Q: What does r2SCAN give for AgInB2C2 (space group P-3m1) (at 3 GPa)?
A: The N(E) within ~0.2 eV of E_F is 0.175 states/eV per atom.

Task: estimate the WC result for silver.
Answer: N(E) within ~0.2 eV of E_F 0.276 states/eV per atom and Fermi velocity averaged over the Fermi surface 13.86 10⁵ m/s

Task: estimate the revTPSS result for HfVCSi (space group #160).
Answer: N(E) within ~0.2 eV of E_F 0.579 states/eV per atom, Fermi velocity averaged over the Fermi surface 3.287 10⁵ m/s, electron spin polarization in an energy window around E_F 0.99 % and largest on-site spin moment 0.494 Bohr magnetons

Task: estimate the r²SCAN+rVV10 result for hexagonal tungsten mononitride (space group #187).
Answer: N(E) within ~0.2 eV of E_F 0.479 states/eV per atom and Fermi velocity averaged over the Fermi surface 7.463 10⁵ m/s

Q: What does PBE give for auricupride (Cu3Au)?
A: The N(E) within ~0.2 eV of E_F is 0.271 states/eV per atom.

Task: estimate the r2SCAN result for ordered Hf0.5Ti0.5N (space group #123) (under uniaxial strain of +1.6% in the [110] direction).
Answer: N(E) within ~0.2 eV of E_F 0.402 states/eV per atom, Fermi velocity averaged over the Fermi surface 7.537 10⁵ m/s, strain energy E_s 4.549 meV atom⁻¹ and uniaxial tensile stress (negative in compression) 8.597 GPa

Task: estimate the PBEsol result for NbRu2Al (space group P4/mmm) (-1.2% uniaxial strain along [100]).
Answer: N(E) within ~0.2 eV of E_F 0.314 states/eV per atom

Q: What does LDA give for Mo2Co2Ni (space group #139)?
A: The N(E) within ~0.2 eV of E_F is 1.227 states/eV per atom, the electron spin polarization in an energy window around E_F is -47.15 % and the largest on-site spin moment is 0.933 Bohr magnetons.

Q: What does PBEsol give for ZrNiSi2 (space group #31) (+1% equibiaxial strain in (001))?
A: The N(E) within ~0.2 eV of E_F is 0.277 states/eV per atom, the strain energy E_s is 2.590 meV atom⁻¹ and the mean in-plane normal stress in the tension-positive convention is 3.062 GPa.

Q: What does PBE+D3(BJ)+U give for Cu2ZnSnO4 (space group P4mm) (at 6 GPa) (remark: doubtful: the cell's symmetry or starting geometry may have kept it from a lower structure)?
A: The N(E) within ~0.2 eV of E_F is 0.326 states/eV per atom.

Q: What does PBEsol give for C54 titanium disilicide?
A: The N(E) within ~0.2 eV of E_F is 0.368 states/eV per atom.

Q: What does r²SCAN+rVV10 give for tantalum carbide (space group #194) (NiAs-type starting geometry)?
A: The N(E) within ~0.2 eV of E_F is 0.354 states/eV per atom, the Fermi velocity averaged over the Fermi surface is 5.243 10⁵ m/s, the G_VRH is 191.9 GPa, the VRH Young's modulus is 478.6 GPa and the energy difference ΔE vs. the rock salt (B1) structure is 358.4 meV atom⁻¹.
Measurements on TaC (Fm-3m) find a shear modulus of 216 GPa (room-temperature experiment of Brown et al. 1966) and a Young's modulus of 560 GPa.

Task: estimate the LAK result for ordered Mg0.5Hg0.5Se (space group #123) (under 1.5 GPa pressure).
Answer: N(E) within ~0.2 eV of E_F 0.234 states/eV per atom and Fermi velocity averaged over the Fermi surface 5.300 10⁵ m/s

Q: What does PBE give for L12 PdCu3?
A: The N(E) within ~0.2 eV of E_F is 0.369 states/eV per atom and the Fermi velocity averaged over the Fermi surface is 7.058 10⁵ m/s.

Q: What does r2SCAN give for PdIn (space group Pm-3m)?
A: The N(E) within ~0.2 eV of E_F is 0.306 states/eV per atom.

Task: estimate the SCAN result for AlB3As4 (space group #25) (under 1 GPa pressure) (remark: doubtful).
Answer: N(E) within ~0.2 eV of E_F 0.053 states/eV per atom